Relaxed structures from a DFT study of Pt on Zr's site in Pb2ZrTiO6 (R3m)

They can include metastable forms and reference structures, such as a clean host or a free molecule. Learned potentials proposed many of the starting structures, and made any amorphous part.

A periodic cell (O78Pb26PtTi13Zr12, charge -2), relaxed in r2SCAN:
130
Lattice="11.4679 -3.3105 4.7477 8.6009 1.6552 -9.4954 2.867 8.2762 9.4954" pbc="T T T"
O 9.981 2.545 -7.553
Ti 8.616 1.666 -6.221
O 7.185 0.858 -5.298
O 10.046 0.885 -5.288
O 12.883 0.916 -5.308
O 8.589 3.357 -5.286
O 15.742 0.963 -5.193
Pb 11.545 3.295 -4.829
Zr 11.524 -0.012 -3.902
Zr 17.249 -0.019 -3.863
Zr 8.554 4.943 -3.841
O 18.759 -0.842 -2.856
O 5.643 1.827 -2.874
O 11.44 1.821 -2.868
O 10.176 4.257 -2.89
O 13.018 -0.752 -2.796
O 15.666 -0.766 -2.845
O 17.17 1.763 -2.771
O 12.797 4.279 -2.769
O 7.144 4.092 -2.685
Pb 14.457 1.477 -2.477
Pb 8.814 1.676 -2.474
Pb 11.433 6.47 -2.489
Ti 14.327 -1.676 -1.488
Ti 5.723 3.24 -1.46
Ti 11.546 3.335 -1.521
Ti 17.198 3.265 -1.511
O 8.989 0.136 -0.841
O 4.17 2.563 -0.608
O 10.026 2.732 -0.648
O 2.785 0.065 -0.55
O 14.424 0.057 -0.52
O 12.891 2.569 -0.483
O 15.742 2.583 -0.509
O 18.611 2.559 -0.466
O 11.418 5.045 -0.509
O 17.193 5.046 -0.518
O 12.924 7.497 -0.524
O 10.033 7.563 -0.488
O 6.937 2.276 -0.397
Pb 5.688 -0.165 -0.155
Pb 11.27 -0.1 -0.115
Pb 8.655 4.618 -0.089
Pb 17.065 -0.047 -0.046
Pb 14.399 4.894 -0.032
Pt 8.162 1.024 0.778
Zr 14.254 1.64 0.914
Zr 2.92 1.661 0.897
Zr 11.451 6.601 0.895
O 9.918 0.678 1.769
O 4.511 0.861 1.826
O 11.488 -1.557 1.946
O 5.9 -1.439 1.91
O 15.877 0.912 1.901
O 2.893 3.444 1.93
O 14.392 3.461 1.894
O 20.103 3.451 1.907
O 15.703 5.845 1.911
O 18.729 5.811 1.912
O 13.032 5.863 1.923
O 11.588 8.438 1.878
O 12.707 0.877 1.953
Pb 10.99 2.886 1.98
O 8.69 3.626 1.98
O 7.237 5.893 1.996
O 9.954 5.988 2.053
Pb 8.579 -1.808 2.226
Pb 14.414 -1.848 2.247
Pb 5.958 3.227 2.249
Pb 17.096 3.194 2.318
Pb 8.612 8.133 2.296
Pb 14.253 8.124 2.261
O 7.163 1.337 2.493
Ti 11.492 -0.09 3.261
Ti 5.725 0.026 3.275
Ti 14.302 4.932 3.259
Ti 20.074 4.933 3.272
Ti 8.621 4.988 3.283
O 11.247 1.707 4.109
O 9.958 -0.751 4.203
O 7.13 4.192 4.22
O 15.77 4.16 4.187
O 18.6 4.219 4.217
O 14.368 6.674 4.175
O 19.973 6.66 4.225
O 12.806 -0.73 4.329
O 17.18 1.638 4.266
O 5.484 1.711 4.329
O 4.222 4.3 4.342
O 12.928 4.263 4.298
O 8.478 6.723 4.264
Pb 8.602 1.458 4.436
O 9.998 4.32 4.352
Pb 14.376 1.639 4.749
Pb 11.56 6.51 4.654
Pb 17.31 6.533 4.676
Pb 5.838 6.606 4.715
Zr 5.756 3.316 5.63
Zr 11.425 3.256 5.557
Zr 17.236 3.288 5.639
Zr 8.677 8.282 5.638
O 12.86 7.381 6.533
O 12.951 2.42 6.57
O 17.203 5.131 6.618
O 4.38 7.416 6.645
O 7.269 2.562 6.709
O 15.621 2.574 6.666
O 5.847 5.138 6.666
O 11.518 5.064 6.685
O 10.142 7.464 6.698
O 7.043 7.597 6.667
O 9.968 2.555 6.763
Pb 8.605 4.704 6.977
Pb 14.323 4.86 7.018
Pb 11.561 -0.051 7.065
Ti 11.487 6.568 7.92
Ti 14.349 1.658 8.024
Ti 5.718 6.586 8.007
O 12.84 0.903 8.922
O 14.197 3.383 8.915
O 15.808 5.793 8.958
O 7.188 5.936 9.01
O 10.116 5.948 9.024
O 12.965 5.944 8.982
O 18.653 5.908 8.96
Pb 11.448 3.203 9.428
Pb 2.946 8.215 9.476
Zr 14.331 4.941 10.386
Zr 8.622 4.975 10.381
O 12.785 4.186 11.422

A periodic cell (O78Pb26PtTi13Zr12, charge -4), relaxed in r2SCAN:
130
Lattice="11.4679 -3.3105 4.7477 8.6009 1.6552 -9.4954 2.867 8.2762 9.4954" pbc="T T T"
O 9.794 2.615 -7.637
Ti 8.599 1.659 -6.243
O 12.969 0.589 -5.283
O 7.229 0.719 -5.316
O 10.114 0.923 -5.349
O 8.51 3.305 -5.305
O 15.732 0.78 -5.242
Pb 11.526 3.344 -4.811
Zr 11.482 0.008 -3.866
Zr 17.208 0.001 -3.864
Zr 8.595 4.95 -3.842
O 5.758 1.734 -2.88
O 11.633 1.774 -2.895
O 10.089 4.046 -2.854
O 7.01 4.164 -2.87
O 12.917 -0.987 -2.835
O 18.629 -0.978 -2.821
O 15.604 -0.771 -2.849
O 17.247 1.735 -2.8
O 12.763 4.263 -2.833
Pb 14.428 1.648 -2.438
Pb 11.447 6.711 -2.431
Pb 8.644 1.658 -2.292
Ti 14.341 -1.641 -1.471
Ti 17.221 3.309 -1.455
Ti 5.69 3.375 -1.533
Ti 11.546 3.373 -1.527
O 8.618 -0.093 -0.69
O 7.147 2.545 -0.67
O 10.137 2.475 -0.659
O 14.308 0.007 -0.552
O 12.943 7.378 -0.575
O 2.751 -0.028 -0.503
O 4.358 2.336 -0.529
O 15.834 2.402 -0.515
O 18.683 2.538 -0.528
O 12.956 2.557 -0.541
O 11.375 4.963 -0.494
O 17.133 4.95 -0.484
O 10.102 7.519 -0.538
Pb 6.13 0.313 -0.175
Pb 11.088 0.222 -0.103
Pb 8.64 4.442 -0.087
Pb 17.166 -0.004 -0.038
Pb 14.403 4.98 0.014
Zr 2.889 1.621 0.923
Zr 14.283 1.643 0.899
Zr 11.459 6.59 0.913
O 11.61 8.415 1.847
O 5.915 -1.482 1.878
O 11.446 -1.528 1.929
O 15.787 0.669 1.88
O 10.344 0.952 1.896
O 6.35 1.23 1.882
O 2.981 3.406 1.874
O 14.479 3.419 1.873
O 20.159 3.385 1.893
O 18.67 5.643 1.889
O 7.192 5.677 1.937
O 12.998 5.702 1.892
O 15.727 5.819 1.914
O 12.859 0.84 2.012
Pt 8.343 1.103 1.961
O 8.866 3.563 1.955
O 9.959 5.992 2.072
O 3.991 0.568 2.199
Pb 11.244 3.125 2.223
Pb 5.74 3.542 2.244
Pb 14.427 -1.7 2.334
Pb 8.509 -1.548 2.278
Pb 17.176 3.496 2.271
Pb 8.627 8.208 2.313
Pb 14.341 8.304 2.306
Ti 5.683 0.04 3.277
Ti 11.519 -0.04 3.27
Ti 14.296 4.949 3.279
Ti 8.627 4.957 3.252
Ti 20.086 4.958 3.297
O 10.047 -0.85 4.234
O 12.938 -0.786 4.227
O 17.086 1.617 4.241
O 7.215 4 4.192
O 12.987 4.053 4.247
O 18.657 4.073 4.172
O 4.334 4.176 4.191
O 15.811 4.178 4.184
O 8.43 6.643 4.232
O 14.224 6.581 4.226
O 11.352 1.645 4.257
O 10.06 4.229 4.29
O 20.008 6.531 4.297
O 5.591 1.526 4.438
Pb 8.615 1.646 4.66
Pb 14.364 1.693 4.733
Pb 11.506 6.556 4.682
Pb 5.739 6.684 4.733
Pb 17.223 6.728 4.702
Zr 5.766 3.322 5.643
Zr 11.47 3.267 5.635
Zr 17.266 3.346 5.609
Zr 8.628 8.248 5.627
O 15.658 2.528 6.627
O 5.843 5.107 6.61
O 11.608 5.051 6.587
O 10.058 7.258 6.627
O 12.795 7.439 6.592
O 12.966 2.342 6.652
O 17.288 5.057 6.659
O 4.329 7.359 6.654
O 7.011 7.545 6.661
O 7.194 2.429 6.754
O 9.949 2.558 6.764
Pb 11.502 -0.032 7.069
Pb 8.612 4.879 7.068
Pb 14.428 4.99 7.051
Ti 11.496 6.533 7.943
Ti 14.334 1.677 8.02
Ti 5.749 6.614 8.025
O 12.942 0.749 8.929
O 10.105 5.656 8.914
O 7.195 5.808 8.937
O 12.966 5.8 8.913
O 18.673 5.88 8.949
O 14.297 3.289 8.964
O 15.836 5.69 8.963
Pb 11.461 3.294 9.507
Zr 14.322 5.027 10.403
Zr 8.628 5.058 10.384
O 12.829 4.062 11.388
Pb 14.333 4.956 14.216

A periodic cell (O78Pb26PtTi13Zr12, charge -3, atomic moments summing to 0.9 μB), relaxed in r2SCAN:
130
Lattice="11.4679 -3.3105 4.7477 8.6009 1.6552 -9.4954 2.867 8.2762 9.4954" pbc="T T T"
O 9.849 2.477 -7.622
Ti 8.593 1.659 -6.235
O 12.903 0.677 -5.314
O 7.167 0.768 -5.32
O 10.05 0.854 -5.323
O 15.753 0.857 -5.273
O 8.546 3.312 -5.321
Pb 11.519 3.326 -4.793
Zr 11.474 -0.017 -3.865
Zr 17.183 0.033 -3.867
Zr 8.602 4.96 -3.837
O 18.635 -0.974 -2.86
O 15.677 -0.92 -2.879
O 5.707 1.737 -2.876
O 11.581 1.741 -2.899
O 7.065 4.108 -2.868
O 10.161 4.099 -2.892
O 12.962 -0.962 -2.848
O 17.242 1.714 -2.783
O 12.85 4.096 -2.835
Pb 14.34 1.77 -2.438
Pb 11.473 6.755 -2.435
Pb 8.559 1.611 -2.265
Ti 14.314 -1.625 -1.486
Ti 17.201 3.331 -1.457
Ti 5.683 3.358 -1.538
Ti 11.507 3.377 -1.535
O 10.102 2.482 -0.691
O 8.609 -0.107 -0.64
O 14.365 -0.028 -0.554
O 7.095 2.526 -0.646
O 12.91 7.411 -0.563
O 10.073 7.513 -0.552
O 2.82 -0.044 -0.507
O 4.284 2.44 -0.549
O 15.789 2.434 -0.534
O 12.899 2.456 -0.534
O 18.644 2.495 -0.514
O 11.445 4.96 -0.533
O 17.157 4.951 -0.503
Pb 11.121 0.263 -0.153
Pb 17.186 0.058 -0.051
Pb 5.973 0.255 -0.087
Pb 8.599 4.398 -0.055
Pb 14.379 5.062 0.002
Zr 2.851 1.637 0.901
Zr 14.289 1.67 0.891
Zr 11.421 6.601 0.896
O 15.854 0.738 1.83
O 5.905 -1.494 1.871
O 11.33 -1.516 1.888
O 6.571 1.134 1.894
O 10.559 1.076 1.867
Pt 8.563 1.172 1.915
O 8.779 3.346 1.927
O 2.856 3.409 1.877
O 14.434 3.417 1.886
O 20.112 3.399 1.903
O 7.214 5.593 1.917
O 12.998 5.741 1.878
O 18.699 5.692 1.868
O 15.716 5.8 1.907
O 11.5 8.358 1.888
O 4.136 0.62 2.038
O 9.972 5.726 1.975
O 13.024 0.661 2.05
Pb 11.264 3.326 2.235
Pb 8.6 -1.607 2.341
Pb 14.329 -1.529 2.301
Pb 5.761 3.377 2.283
Pb 17.129 3.433 2.295
Pb 14.3 8.328 2.292
Pb 8.592 8.382 2.308
Ti 5.665 0.009 3.287
Ti 11.52 0.006 3.276
Ti 20.066 4.944 3.265
Ti 8.598 4.973 3.25
Ti 14.288 4.963 3.275
O 12.886 -0.929 4.195
O 10.036 -0.838 4.211
O 17.128 1.658 4.178
O 7.197 3.982 4.176
O 4.279 4.108 4.209
O 10.02 4.077 4.226
O 12.946 4.104 4.237
O 15.787 4.165 4.193
O 18.625 4.16 4.193
O 8.55 6.565 4.22
O 14.267 6.592 4.211
O 20.037 6.619 4.17
O 5.605 1.567 4.341
O 11.491 1.587 4.318
Pb 8.599 1.687 4.685
Pb 14.333 1.71 4.74
Pb 11.47 6.623 4.709
Pb 17.203 6.578 4.72
Pb 5.67 6.711 4.735
Zr 5.753 3.337 5.634
Zr 11.457 3.281 5.634
Zr 17.269 3.276 5.623
Zr 8.579 8.276 5.629
O 15.679 2.464 6.627
O 17.228 5.016 6.629
O 5.735 5.074 6.62
O 11.478 5.066 6.566
O 10.065 7.335 6.626
O 4.332 7.392 6.65
O 7.046 7.412 6.636
O 12.799 7.392 6.601
O 7.202 2.402 6.721
O 9.974 2.47 6.749
O 13 2.459 6.671
Pb 14.403 4.914 7.044
Pb 11.448 0.022 7.087
Pb 8.592 4.983 7.078
Ti 14.33 1.657 8.019
Ti 11.476 6.545 7.955
Ti 5.738 6.654 8.024
O 12.887 0.82 8.926
O 10.05 5.691 8.894
O 12.915 5.722 8.886
O 7.163 5.763 8.934
O 18.647 5.772 8.909
O 14.366 3.281 8.965
O 15.816 5.71 8.956
Pb 11.454 3.298 9.481
Zr 8.624 5.047 10.392
Zr 14.306 5.045 10.379
O 12.824 4.065 11.363
Pb 14.309 4.976 14.215

A periodic cell (O78Pb26PtTi13Zr12, charge -1, atomic moments summing to 1 μB), relaxed in r2SCAN:
130
Lattice="11.4679 -3.3105 4.7477 8.6009 1.6552 -9.4954 2.867 8.2762 9.4954" pbc="T T T"
O 9.875 2.484 -7.632
Ti 8.61 1.688 -6.251
O 7.163 0.81 -5.321
O 12.864 0.777 -5.339
O 15.744 0.84 -5.292
O 10.014 0.852 -5.315
O 8.548 3.33 -5.328
Pb 11.544 3.321 -4.82
Zr 11.495 0.008 -3.879
Zr 17.197 0.036 -3.885
Zr 8.607 4.972 -3.867
O 18.645 -0.955 -2.88
O 12.988 -0.887 -2.863
O 15.697 -0.904 -2.888
O 5.701 1.779 -2.862
O 11.543 1.785 -2.933
O 17.219 1.764 -2.858
O 7.073 4.106 -2.862
O 10.122 4.089 -2.9
O 12.81 4.154 -2.898
Pb 8.7 1.661 -2.441
Pb 14.359 1.714 -2.438
Pb 11.456 6.68 -2.44
Ti 14.318 -1.624 -1.495
Ti 5.73 3.317 -1.505
Ti 17.198 3.333 -1.506
Ti 11.522 3.372 -1.547
O 10.139 2.457 -0.699
O 2.804 0.032 -0.583
O 14.361 0.019 -0.575
O 4.276 2.478 -0.568
O 12.966 2.536 -0.598
O 15.803 2.467 -0.558
O 18.652 2.538 -0.572
O 11.459 5 -0.578
O 17.174 4.995 -0.589
O 10.051 7.505 -0.567
O 12.89 7.465 -0.576
O 8.57 -0.014 -0.518
O 7.134 2.506 -0.519
Pb 5.757 0.044 0.018
Pb 11.344 0.1 -0.036
Pb 17.184 0.062 -0.033
Pb 8.59 4.87 -0.022
Pb 14.337 4.99 -0.008
Pb 11.458 9.89 -0.036
Pt 8.556 1.638 0.721
Zr 2.843 1.672 0.887
Zr 14.305 1.674 0.887
Zr 11.451 6.607 0.894
O 10.083 0.879 1.819
O 8.637 3.34 1.803
O 11.385 -1.513 1.868
O 4.261 0.719 1.9
O 12.772 0.807 1.865
O 15.833 0.787 1.89
O 2.84 3.436 1.871
O 14.403 3.428 1.872
O 20.104 3.421 1.875
O 7.227 5.665 1.874
O 9.916 5.732 1.88
O 18.707 5.721 1.865
O 12.991 5.753 1.873
O 15.678 5.795 1.877
O 11.474 8.372 1.871
O 6.882 0.866 1.952
Pb 5.95 3.182 2.247
Pb 11.151 3.161 2.206
Pb 14.39 -1.669 2.311
Pb 8.616 -1.577 2.303
Pb 17.154 3.339 2.319
Pb 14.371 8.264 2.304
Pb 8.606 8.455 2.283
Ti 11.479 -0.002 3.247
Ti 20.06 4.978 3.246
Ti 5.736 0.014 3.263
Ti 8.585 5.042 3.264
Ti 14.288 4.954 3.253
O 20.047 6.65 4.143
O 9.999 -0.798 4.162
O 12.865 -0.793 4.172
O 5.609 1.652 4.23
O 11.401 1.669 4.171
O 17.171 1.667 4.175
O 7.189 4.061 4.151
O 10.007 4.13 4.153
O 12.932 4.139 4.22
O 18.636 4.15 4.188
O 4.288 4.197 4.202
O 15.785 4.167 4.17
O 8.557 6.596 4.227
O 14.29 6.623 4.19
Pb 8.64 1.696 4.686
Pb 14.336 1.688 4.722
Pb 17.203 6.608 4.705
Pb 5.684 6.689 4.716
Pb 11.493 6.695 4.711
Zr 17.213 3.31 5.628
Zr 5.749 3.354 5.601
Zr 11.467 3.353 5.589
Zr 8.598 8.312 5.628
O 7.221 2.42 6.63
O 12.934 2.439 6.616
O 9.923 2.481 6.6
O 15.623 2.508 6.601
O 5.765 5.105 6.613
O 11.468 5.11 6.61
O 17.201 5.056 6.627
O 4.343 7.405 6.61
O 10.095 7.418 6.633
O 7.032 7.489 6.621
O 12.768 7.504 6.622
Pb 14.36 4.921 7.047
Pb 11.499 0.088 7.061
Pb 8.61 4.982 7.067
Ti 14.367 1.655 7.994
Ti 5.728 6.639 7.998
Ti 11.454 6.633 7.984
O 12.891 0.847 8.912
O 14.316 3.342 8.906
O 7.164 5.838 8.921
O 10.027 5.789 8.909
O 12.909 5.821 8.895
O 15.793 5.779 8.936
O 18.65 5.82 8.912
Pb 11.471 3.293 9.457
Zr 8.608 4.977 10.374
Zr 14.305 5.011 10.359
O 12.799 4.117 11.353
O 8.616 6.723 11.376

A periodic cell (O78Pb26PtTi13Zr12, charge +1, atomic moments summing to 0.9 μB), relaxed in r2SCAN:
130
Lattice="11.4679 -3.3105 4.7477 8.6009 1.6552 -9.4954 2.867 8.2762 9.4954" pbc="T T T"
O 9.94 2.477 -7.604
Ti 8.615 1.666 -6.251
O 7.18 0.783 -5.333
O 12.93 0.794 -5.274
O 10.04 0.855 -5.309
O 8.562 3.302 -5.316
Pb 11.413 3.302 -4.787
Zr 11.474 -0.025 -3.857
Zr 17.209 0.021 -3.903
Zr 8.578 4.962 -3.858
O 18.677 -0.961 -2.897
O 12.965 -0.929 -2.853
O 15.677 -0.85 -2.894
O 11.46 1.747 -2.876
O 17.217 1.749 -2.864
O 5.739 1.754 -2.866
O 10.091 4.044 -2.882
O 7.041 4.117 -2.864
O 12.787 4.106 -2.855
Pb 8.651 1.575 -2.522
Pb 14.396 1.642 -2.425
Pb 11.432 6.655 -2.447
Ti 14.317 -1.653 -1.492
Ti 5.716 3.34 -1.521
Ti 11.512 3.325 -1.541
Ti 17.2 3.316 -1.508
O 2.807 0.004 -0.561
O 8.509 0.036 -0.584
O 14.314 0.001 -0.562
O 4.324 2.434 -0.577
O 10.004 2.441 -0.581
O 15.777 2.436 -0.56
O 12.894 2.498 -0.562
O 18.654 2.522 -0.569
O 11.407 4.957 -0.574
O 17.142 4.974 -0.569
O 12.919 7.409 -0.566
O 10.065 7.519 -0.566
O 7.217 2.556 -0.538
Pb 5.83 -0.005 -0.068
Pb 11.43 0 -0.054
Pb 8.597 4.872 -0.052
Pb 17.171 0.023 -0.048
Pb 14.364 4.983 -0.019
Pt 8.602 1.666 0.65
Zr 2.913 1.627 0.907
Zr 14.305 1.66 0.899
Zr 11.433 6.579 0.873
O 10.003 0.832 1.705
O 7.174 0.94 1.734
O 8.723 3.312 1.763
O 5.854 -1.505 1.87
O 11.441 -1.521 1.878
O 15.81 0.737 1.9
O 4.458 0.779 1.882
O 12.735 0.819 1.873
O 2.927 3.407 1.874
O 14.405 3.423 1.879
O 20.133 3.404 1.883
O 7.223 5.616 1.872
O 9.911 5.738 1.884
O 18.68 5.672 1.863
O 12.994 5.773 1.883
O 15.677 5.814 1.881
O 11.555 8.354 1.866
Pb 11.215 3.195 2.233
Pb 14.464 -1.729 2.297
Pb 8.621 -1.537 2.287
Pb 5.877 3.196 2.267
Pb 17.183 3.383 2.312
Pb 14.197 8.125 2.277
Pb 8.604 8.419 2.289
Ti 20.065 4.987 3.244
Ti 5.654 -0.051 3.286
Ti 11.56 -0.04 3.286
Ti 14.296 4.926 3.265
Ti 8.577 5.027 3.276
O 10.034 -0.809 4.146
O 7.212 -0.738 4.147
O 20.015 6.649 4.141
O 12.913 -0.781 4.237
O 5.723 1.649 4.167
O 11.386 1.659 4.151
O 17.135 1.658 4.183
O 7.202 4.055 4.162
O 12.935 4.123 4.228
O 18.645 4.132 4.191
O 4.32 4.179 4.191
O 10.036 4.165 4.163
O 15.796 4.19 4.186
O 8.525 6.596 4.212
O 14.271 6.628 4.18
Pb 8.579 1.646 4.658
Pb 14.35 1.657 4.735
Pb 5.687 6.621 4.727
Pb 11.476 6.611 4.699
Pb 17.212 6.556 4.714
Zr 5.728 3.296 5.609
Zr 11.451 3.3 5.6
Zr 17.223 3.286 5.633
Zr 8.605 8.283 5.618
O 7.218 2.399 6.635
O 12.926 2.37 6.618
O 9.913 2.471 6.626
O 15.625 2.524 6.622
O 5.812 5.062 6.612
O 11.511 5.073 6.636
O 17.249 5.05 6.628
O 4.325 7.342 6.632
O 10.087 7.373 6.617
O 7.015 7.506 6.621
O 12.757 7.482 6.623
Pb 14.366 4.877 7.048
Pb 11.492 0.047 7.061
Pb 8.545 4.92 7.058
Ti 14.358 1.626 8.001
Ti 5.723 6.613 8.006
Ti 11.465 6.573 7.964
O 12.924 0.773 8.924
O 14.281 3.312 8.926
O 15.8 5.748 8.948
O 7.183 5.834 8.924
O 10.043 5.777 8.919
O 18.671 5.844 8.905
O 12.917 5.852 8.926
Pb 11.47 3.288 9.456
Pb 2.891 8.232 9.464
Zr 8.614 4.993 10.382
Zr 14.316 4.983 10.377
O 12.782 4.123 11.36

A periodic cell (O78Pb26PtTi13Zr12, charge +3, atomic moments summing to 2.7 μB), relaxed in r2SCAN:
130
Lattice="11.4679 -3.3105 4.7477 8.6009 1.6552 -9.4954 2.867 8.2762 9.4954" pbc="T T T"
O 10.038 2.32 -7.59
Ti 8.611 1.677 -6.238
O 9.958 0.713 -5.288
O 15.729 0.786 -5.325
O 7.101 0.963 -5.311
O 8.735 3.312 -5.294
O 12.856 0.95 -5.246
Pb 11.398 3.357 -4.789
Zr 17.225 0.05 -3.893
Zr 11.478 0.004 -3.828
Zr 8.575 4.976 -3.84
O 15.786 -0.978 -2.859
O 18.774 -0.784 -2.871
O 5.579 1.769 -2.868
O 10.195 4.229 -2.875
O 13.065 -0.765 -2.835
O 11.274 1.755 -2.826
O 17.048 1.772 -2.845
O 7.163 3.945 -2.821
O 12.886 3.965 -2.836
Pb 8.6 1.635 -2.517
Pb 14.414 1.658 -2.427
Pb 11.429 6.64 -2.437
Ti 14.325 -1.633 -1.466
Ti 11.529 3.338 -1.533
Ti 17.206 3.32 -1.485
Ti 5.654 3.385 -1.543
O 8.888 0.108 -0.558
O 7.142 2.21 -0.573
O 9.851 2.681 -0.552
O 11.575 4.968 -0.565
O 2.998 0.002 -0.538
O 14.474 0.019 -0.535
O 12.806 2.392 -0.531
O 18.578 2.399 -0.544
O 4.273 2.555 -0.546
O 15.699 2.602 -0.539
O 9.971 7.359 -0.542
O 12.846 7.551 -0.538
Pb 5.749 0.026 -0.063
Pb 11.446 -0.014 -0.063
Pb 17.196 -0.009 -0.065
Pb 8.598 4.959 -0.069
Pb 14.355 4.971 -0.016
Pb 11.49 9.894 -0.013
Pt 8.612 1.665 0.652
Zr 2.909 1.65 0.923
Zr 14.307 1.669 0.904
Zr 11.432 6.592 0.893
O 7.365 0.647 1.694
O 10.106 1.099 1.709
O 8.334 3.253 1.695
O 5.681 -1.493 1.896
O 11.269 -1.479 1.863
O 12.809 0.721 1.893
O 4.557 0.938 1.883
O 15.902 0.906 1.944
O 2.747 3.408 1.903
O 14.208 3.43 1.898
O 19.964 3.416 1.901
O 9.998 5.524 1.867
O 15.764 5.661 1.909
O 7.33 5.782 1.905
O 18.756 5.825 1.899
O 13.055 5.903 1.906
O 11.372 8.354 1.899
Pb 14.44 -1.776 2.297
Pb 8.587 -1.576 2.292
Pb 5.798 3.3 2.299
Pb 11.415 3.254 2.297
Pb 17.202 3.447 2.307
Pb 14.205 8.17 2.291
Pb 8.57 8.467 2.287
Ti 5.648 -0.036 3.308
Ti 11.567 -0.049 3.301
Ti 14.327 4.953 3.283
Ti 20.067 4.996 3.264
Ti 8.606 5.068 3.306
O 9.964 -0.685 4.142
O 9.954 3.99 4.145
O 12.849 -0.928 4.236
O 11.559 1.648 4.182
O 17.342 1.614 4.241
O 5.901 1.673 4.158
O 15.719 4.048 4.213
O 4.246 4.056 4.203
O 7.139 4.22 4.181
O 12.838 4.245 4.201
O 18.579 4.236 4.208
O 14.423 6.627 4.206
O 20.154 6.636 4.19
O 8.745 6.609 4.253
Pb 8.586 1.683 4.652
Pb 5.699 6.64 4.739
Pb 17.224 6.595 4.737
Pb 11.543 6.664 4.688
Pb 14.344 1.684 4.752
Zr 5.735 3.311 5.617
Zr 11.448 3.303 5.617
Zr 8.617 8.285 5.649
Zr 17.232 3.299 5.659
O 10.005 2.337 6.644
O 15.734 2.356 6.65
O 13.027 2.546 6.634
O 7.316 2.581 6.646
O 5.642 5.079 6.63
O 12.89 7.28 6.633
O 11.31 5.079 6.659
O 17.103 5.06 6.658
O 7.123 7.369 6.65
O 4.428 7.535 6.659
O 10.23 7.611 6.677
Pb 11.503 0.054 7.069
Pb 8.522 4.897 7.059
Pb 14.383 4.942 7.055
Ti 11.461 6.529 7.944
Ti 14.345 1.666 8.021
Ti 5.72 6.608 8.024
O 12.851 0.929 8.944
O 8.717 3.336 8.945
O 12.851 5.724 8.936
O 18.598 5.727 8.941
O 14.448 3.332 8.957
O 7.112 5.709 8.951
O 15.72 5.921 8.966
O 10 5.959 8.97
Pb 11.463 3.292 9.471
Zr 8.61 5.009 10.395
Zr 14.31 4.99 10.4
O 12.87 4.003 11.402

A periodic cell (O78Pb26PtTi13Zr12, charge +5, atomic moments summing to 0.9 μB), relaxed in r2SCAN with forces of up to 0.13 eV/Å left:
130
Lattice="11.4679 -3.3105 4.7477 8.6009 1.6552 -9.4954 2.867 8.2762 9.4954" pbc="T T T"
O 10.099 2.273 -7.575
Ti 8.615 1.658 -6.24
O 9.948 0.688 -5.271
O 15.685 0.744 -5.321
O 7.103 0.971 -5.298
O 12.847 1.064 -5.256
O 8.762 3.313 -5.307
Pb 11.368 3.37 -4.846
Zr 17.226 0.034 -3.89
Zr 11.487 0.036 -3.831
Zr 8.565 4.974 -3.839
O 15.788 -1.014 -2.874
O 18.803 -0.762 -2.87
O 13.086 -0.742 -2.855
O 5.507 1.767 -2.885
O 10.197 4.233 -2.854
O 11.231 1.735 -2.765
O 17.039 1.757 -2.83
O 7.193 3.893 -2.833
O 12.916 3.919 -2.793
Pb 8.622 1.672 -2.537
Pb 14.432 1.603 -2.443
Pb 11.419 6.683 -2.444
Ti 5.662 3.368 -1.557
Ti 11.537 3.354 -1.557
Ti 14.326 -1.635 -1.468
Ti 17.22 3.322 -1.484
O 7.032 2.073 -0.627
O 4.2 2.662 -0.58
O 15.667 2.652 -0.55
O 3.09 -0.004 -0.5
O 14.532 0.02 -0.546
O 9.028 0.117 -0.543
O 12.711 2.31 -0.483
O 18.553 2.394 -0.512
O 9.703 2.762 -0.48
O 11.591 4.94 -0.541
O 9.956 7.324 -0.538
O 12.842 7.561 -0.528
Pb 5.724 0.015 -0.156
Pb 17.198 -0.023 -0.09
Pb 8.575 4.953 -0.121
Pb 11.384 0.074 0.043
Pb 14.377 4.986 -0.006
Pb 11.482 9.854 -0.03
Pt 8.503 1.644 0.654
Zr 2.882 1.686 0.892
Zr 14.32 1.674 0.885
Zr 11.436 6.563 0.895
O 7.366 0.477 1.648
O 10.074 1.187 1.743
O 7.891 3.22 1.707
O 11.21 -1.485 1.85
O 5.474 -1.406 1.871
O 12.817 0.68 1.899
O 15.932 0.951 1.921
O 4.732 1.357 1.874
O 14.214 3.413 1.919
O 19.9 3.419 1.908
O 10.016 5.423 1.87
O 15.789 5.645 1.932
O 7.429 5.915 1.889
O 13.06 5.896 1.923
O 18.785 5.92 1.905
O 11.341 8.329 1.904
Pb 14.44 -1.769 2.243
Pb 8.67 -1.628 2.248
Pb 11.443 3.26 2.248
Pb 17.177 3.407 2.28
Pb 14.204 8.152 2.276
Pb 8.577 8.44 2.27
Pb 5.734 3.305 2.472
Ti 5.702 -0.044 3.294
Ti 11.554 -0.048 3.326
Ti 14.325 4.944 3.31
Ti 20.069 4.995 3.261
Ti 8.636 5.08 3.276
O 9.951 -0.672 4.149
O 6.049 1.711 4.122
O 4.225 3.849 4.144
O 7.017 4.292 4.084
O 12.815 -0.982 4.236
O 11.62 1.625 4.224
O 17.448 1.609 4.181
O 9.908 3.942 4.168
O 12.829 4.298 4.239
O 18.562 4.274 4.213
O 14.477 6.62 4.223
O 20.22 6.624 4.198
O 15.68 3.968 4.274
O 8.778 6.586 4.262
Pb 8.637 1.683 4.627
Pb 14.377 1.635 4.659
Pb 5.734 6.647 4.696
Pb 17.201 6.579 4.726
Pb 11.56 6.675 4.684
Zr 11.484 3.291 5.624
Zr 17.287 3.286 5.633
Zr 8.634 8.282 5.648
Zr 5.736 3.305 5.678
O 14.038 0.09 6.634
O 16.058 1.867 6.623
O 7.373 2.628 6.626
O 13.192 2.63 6.623
O 5.61 5.078 6.617
O 12.928 7.232 6.636
O 10.071 2.318 6.681
O 17.028 5.003 6.678
O 11.283 5.066 6.684
O 7.149 7.341 6.661
O 4.444 7.568 6.678
O 10.242 7.631 6.707
Pb 11.463 -0.027 7.031
Pb 14.35 5.046 7.015
Pb 8.565 4.909 7.063
Ti 11.469 6.528 7.943
Ti 14.28 1.648 7.994
Ti 5.729 6.61 8.017
O 14.589 3.28 8.925
O 7.098 5.673 8.942
O 12.82 5.663 8.945
O 18.572 5.693 8.939
O 12.872 0.959 8.974
O 8.756 3.352 8.969
O 9.985 6.04 8.999
O 15.687 6.002 8.979
Pb 11.395 3.308 9.46
Zr 8.59 5.04 10.408
Zr 14.331 4.971 10.366
O 12.912 3.954 11.396
